Calculated properties

We ran DFT (PBE) on Lu3Ni [Cmcm, #63] and found that its net magnetic moment is 0.0 μB/atom. When BCo4P3 [Pm, #6] is calculated with r2SCAN meta-GGA, the bulk modulus is 226 GPa. When CaO7W2 [Cmc21, #36] is calculated with r2SCAN meta-GGA, the net magnetic moment is 0.0 μB/atom. We ran r2SCAN meta-GGA on ReTa [Pm-3m, #221] and found that its density is 18.84 g/cm³, its cohesive energy is 8.26 eV/atom and its states at Fermi level is 0.21 per eV per atom. When Li10Mn2O7 [P-1] is calculated with DFT (PBE), the volume is 10 Å³/atom. When Sr2CuWO6 [I4/m] is calculated with HSE06 hybrid DFT, the theoretical least direct gap is 3.74 eV and the density is 6.94 g/cm³. We ran G0W0@r²SCAN on CsF3In [Fm-3m, #225] and found that its least direct gap by G0W0 from r2SCAN is 6.07 eV and its excess of the least direct gap over the band gap by G0W0 from r2SCAN is 0.42 eV. We ran r2SCAN meta-GGA on ClCsO3U [P21/m, #11] and found that its density is 5.43 g/cm³, its energy above competing phases is -28 meV/atom and its cohesive energy is 5.60 eV/atom. We ran r2SCAN meta-GGA on CoMnRhSc [F-43m, #216] and found that its net magnetic moment is 1.1 μB/atom. We ran r²SCAN+D4 on AsClF8 [C2/c, #15] and found that its density is 3.06 g/cm³ and its energy above competing phases is -52 meV/atom. In experiments on AsClF8 (monoclinic), the density is 2.874 g/cm³ (single crystal, X-ray density, single-crystal X-ray diffraction). When Cl3Cr [P63/mcm, #193] is calculated with r²SCAN+rVV10, the density is 2.83 g/cm³, the energy above competing phases is 42 meV/atom and the cohesive energy is 3.47 eV/atom. When Cl3Cr (hexagonal) is measured, the density is 2.87 g/cm³ (298 K). When Cl3Cr (phase not stated) is measured, the cohesive energy is 3.19 eV per atom (heats of formation). We ran r²SCANh on GaO2Y [R3m, #160] and found that its theoretical band gap is 2.8 eV. When CrFeHO5 [P-1, #2] is calculated with r2SCAN meta-GGA, the largest atomic moment is 3.81 μB, the magnetisation is 0.00 T and the lead of parallel spins over the best other order is -151 meV per magnetic atom. When Bi2IO4Y [P4/mmm, #123] is calculated with r²SCAN+rVV10, the net magnetic moment is 0.0 μB/atom. We ran DFT (PBE) on GeIrLa [P4/nmm, #129] and found that its density is 10.03 g/cm³, its energy above competing phases is 38 meV/atom, its cohesive energy is 5.89 eV/atom and its states at Fermi level is 0.51 per eV per atom. We ran r²SCAN+D4 on Sb2Te3 [Pmmn] and found that its net magnetic moment is 0.0 μB/atom. We ran r2SCAN meta-GGA on Mo6S8Sn [P-1, #2] (no spin) and found that its volume is 19 Å³/atom. In the lab, Mo6S8Sn (R-3) shows a volume of 18.39 Å³/atom (diffraction). When Ag5Au3Hg4P8 [P2/m, #10] is calculated with r²SCAN+rVV10, the volume is 21 Å³/atom. We ran DFT (PBE) on Nd2S2Te [P-3m1, #164] and found that its volume is 29 Å³/atom. In the lab, Nd2S2Te (P-3m1) shows a volume of 28.33 Å³/atom (diffraction). We ran r2SCAN meta-GGA on Be3Pd2Ru [P4/mmm, #123] and found that its density is 8.61 g/cm³, its cohesive energy is 4.78 eV/atom and its states at Fermi level is 0.486 per eV per atom. When tetragonal PtS is calculated with r2SCAN meta-GGA, the shear modulus is 36 GPa and the Young's modulus is 99 GPa. When GeHLaMg [P-6m2, #187] is calculated with DFT (PBE), the density is 5.17 g/cm³ and the cohesive energy is 3.58 eV/atom. When FeMnO3 [Cc, #9] is calculated with HSE06 hybrid DFT, the net magnetic moment is 0.0 μB/atom. We ran r2SCAN meta-GGA on AuCa3 [Pnma, #62] and found that its volume is 33 Å³/atom. When it is measured, the volume is 33.03 Å³/atom (diffraction).